Simulation summary

Within PET-OMat-S (machine-learned potential), YNi$_4$Si (space group Cmmm, orthorhombic) is found to have a volume per atom of 13.6 A^3/atom.
Within r2SCAN+D3(BJ)-ATM, InP is found to have a volume per atom of 25.5 A^3/atom. When InP (F-43m) is measured, the volume is 25.41 Å³/atom (diffraction).
TiWSi$_2$C$_4$ (space group P3m1, trigonal) was studied in r2SCAN+SOC, where its volume per atom equals 11.6 A^3/atom.
Within r2SCAN+rVV10+SOC, LaRhPb$_3$ (space group I4mm, tetragonal) is found to have a volume per atom of 27.1 A^3/atom.